Computed values

At the DFT (r2SCAN) level, Pd3Au3Cu3In2Sn (space group P-1) shows a volume of 16.1 Å³ per atom.
According to r2SCAN+rVV10, Pb2GeSSe5 (space group P3m1) (on the lattice of Sn2GeSSe5) has a density of states within about 0.2 eV of the Fermi level of 0.266 states/eV per atom.
According to PET-OMat-S (machine-learned potential), Al3BP3As (space group No. 25) has a lowest optical phonon at the zone centre (negative if imaginary) of 90.66 cm⁻¹, a mean lattice thermal conductivity at 300 K of 29.38 W/(m K) and a mean lattice thermal conductivity at 300 K with a single isotope of each element of 29.47 W/(m K).
According to DFT (r2SCAN), VGe2 (space group I4/mmm) has a resistivity at 300 K of 14.0 μΩ cm.
According to hybrid DFT (HSE06), Cd3Zn2Se2Te3 (space group No. 44) has a formation energy of -0.66 eV per atom.
According to r2SCAN+SOC, Nb2TiSiC4 (space group No. 156) has a calculated band gap of 0.00 eV.
According to PET-MAD-S 1.6 (machine-learned potential), K2HgSnSe4 (space group No. 121) has a lowest optical phonon at the zone centre (negative if imaginary) of 34.60 cm⁻¹.
At the PET-OMat-S (machine-learned potential) level, L21 MgSnNi2 shows a formation energy of -0.27 eV per atom.
According to PET-OMat-S+D3(BJ) (machine-learned potential), S (elemental sulfur) (space group No. 154) (remark: doubtful: it relaxed to a cell whose proportions differ from the given one's by over 8%; without LO-TO splitting) has a highest zone-center phonon frequency of 492 cm⁻¹. In experiments on S (orthorhombic (rhombic), Fddd), the highest zone-centre phonon is 473 cm⁻¹ (polycrystal, 300 K, Raman-active Ag internal mode, Raman scattering).
According to SevenNet-l3i5 (machine-learned potential), Hf4N2AsSb (space group No. 187) (remark: doubtful: it relaxed to a cell whose proportions differ from the given one's by over 8%; without LO-TO splitting) has a highest zone-center phonon frequency of 418 cm⁻¹.
According to DFT (r2SCAN), TiZn (space group P4/nmm) has a lowest optical phonon at the zone centre (negative if imaginary) of 141.9 cm⁻¹.
According to DFT (r2SCAN), NaAl2S3I (space group Cm) (-1.5% biaxial strain in the (001) plane) has a calculated smallest direct gap of 3.017 eV.
According to hybrid DFT (HSE06), Zr4Sn2CN (space group No. 164) has a calculated band gap of 0.00 eV.
According to DD-RSH-CAM, HfMo2O8 (hafnium molybdate) (space group No. 164) ((0001) in-plane biaxial strain of -3.6%) has a calculated band gap of 6.46 eV.
According to DFT (PBEsol), Au2TeSe (space group No. 36) has a transverse speed of sound in a polycrystal of 1.034 km/s and an elastic Debye temperature of 119.8 K.
At the HISS+SOC level, MgSc2Zn (space group Cmmm) shows a density of states within about 0.4 eV of the Fermi level of 0.585 states/eV per atom.
At the DFT (PBEsol) level, LuZn (space group No. 221) (in the ScZn lattice) shows an elastic constant C44 of 77.84 GPa, a Poisson's ratio (Hill average) of 0.314, a longitudinal speed of sound in a polycrystal of 4.065 km/s, a transverse speed of sound in a polycrystal of 2.117 km/s and an elastic Debye temperature of 269.0 K.
According to DFT (r2SCAN), NbS2 (niobium(IV) sulfide) (space group No. 136) (at a pressure of 2.5 GPa) has a volume of 19.9 Å³ per atom.
According to M06-2X, LiBa4CuC2O10 (space group I-42m) (+0.75% uniaxial strain along [100]) has a calculated smallest direct gap of 6.559 eV.
According to DFT (r2SCAN), InGaTe2 (space group I4/mcm) (-1% uniaxial strain along [100]) has a volume of 30.5 Å³ per atom.
According to BEEF-vdW, WMo2Cr (space group No. 216) (under biaxial strain of -2.25% in the (001) plane, other dimensions fixed) (remark: without LO-TO splitting) has a highest zone-center phonon frequency of 280 cm⁻¹.
At the r2SCAN+D3(BJ) level, ScPt2Zn3 (space group No. 191) ((0001) in-plane biaxial strain of -0.5%) shows a volume of 15.7 Å³ per atom.
According to DFT (PBEsol), Rh2Cu3 (space group R-3m) has a bulk modulus of 182 GPa.
At the MACE-MPA-0 (machine-learned potential) level, BaSrMg2 (space group P4/mmm) shows a formation energy of -0.05 eV per atom.
According to hybrid DFT (HSE06), TaNbCu3Al3 (space group P4mm) has a volume of 14.8 Å³ per atom.
According to hybrid DFT (HSE06), LaCoO3 (lanthanum cobaltate) (space group No. 74) (remark: doubtful) has a calculated smallest direct gap of 2.650 eV. When LaCoO3 (R-3c) is measured, the band gap is 0.3 eV.
According to DFT (r2SCAN), GaAl3P2Sb2 (space group No. 115) ([001] axis strained uniaxially by -1%) (remark: doubtful) has a static dielectric constant of 11.6.
At the DFT (r2SCAN) level, Ag3Tl2BiO6 (space group C2/m) (+0.8% biaxial strain in the (100) plane) (remark: without LO-TO splitting) shows a highest zone-center phonon frequency of 533 cm⁻¹.
At the hybrid DFT (HSE06) level, BaAgP (space group No. 194) shows a lattice constant a of 4.505 Å, a lattice constant c of 8.921 Å, a density of 5.849 g/cm³ and a mean distance to the nearest neighbour of 2.876 Å. Experiment gives it a = 4.496 Å (X-ray diffraction).
According to DFT (PBEsol), Be2HgZnTe4 (space group Cm) (remark: without LO-TO splitting) has a highest zone-center phonon frequency of 460 cm⁻¹.
According to PET-MAD-S 1.6 (machine-learned potential), Cd2PbSSeTe (space group No. 107) has a lowest optical phonon at the zone centre (negative if imaginary) of 28.29 cm⁻¹.
At the DFT (PBEsol) level, BaNi3 (space group R-3m) shows a density of states within about 0.2 eV of the Fermi level of 0.925 states/eV per atom, a mean Fermi velocity of 2.738 10⁵ m/s, a shear modulus (Hill average) of 34.37 GPa, a Young's modulus (Hill average) of 90.34 GPa, an elastic constant C11 of 208.8 GPa and an elastic constant C12 of 64.76 GPa.